Compound, Space group, System, lab value, Theory, Volume [Å³ per atom]
SnB2TiS6, "R-3, rhombohedral", -0.5% (0001) biaxial strain, -, PET-OMat-S (machine-learned potential), 20
Fe2Mn2YLaP4, "C222, orthorhombic", -, -, MACE-MPA-0 (machine-learned potential), 15
Sn2Ge3SeTe4, R3m, -0.8% biaxial strain in the (11-20) plane, -, r2SCAN+rVV10, 28
strontium orthogermanate (Sr2GeO4), "Ama2, orthorhombic", -3% (010) biaxial strain, -, DFT-PBEsol, 15
RhIr2Ta3Zr6, "Cmmm, orthorhombic", +1.5% (100) biaxial strain, -, PET-OMAD-S (machine-learned potential), 19
PdB, "Cmcm, orthorhombic", -, -, CHGNet 0.3.0 (machine-learned potential), 11
CuAg2Mg, "I4/mmm, tetragonal", -1.2% (110) biaxial strain, -, vdW-DF3-opt1, 16
D019 SnNi3, -, +1.6% (10-10) biaxial strain, unstrained SnNi3 (P63/mmc): volume 12.89 Å³/atom (diffraction), r2SCAN+rVV10, 13
SnReS4, R3m, -, -, r2SCAN+rVV10, 20
fluorite-type Sn2Pt, "Fm-3m, cubic", +1.2% (110) biaxial strain, unstrained Sn2Pt (Fm-3m): volume 22.19 Å³/atom (diffraction), DFT-PBEsol, 23
Nb4Hf, "C2/m, monoclinic", -, -, vdW-DF3-opt2, 18
Pt2W, "Immm, orthorhombic", under an applied pressure of 12 GPa, -, DFT-HSE06, 15
Nb2PbSrO8, "C2/m, monoclinic", -, -, DFT-r2SCAN, 17
Cd3HgSeTe3, "R3m, rhombohedral", -, -, CAM-B3LYP, 34
ordered SnSe0.8Te0.2, "I4/mmm, tetragonal", -, -, DFT-PBEsol, 27
indium vanadate (InVO4), "Pnc2, orthorhombic", -, InVO4 (Cmcm): volume 13.53 Å³/atom (diffraction), PET-MAD-S 1.6 (machine-learned potential), 11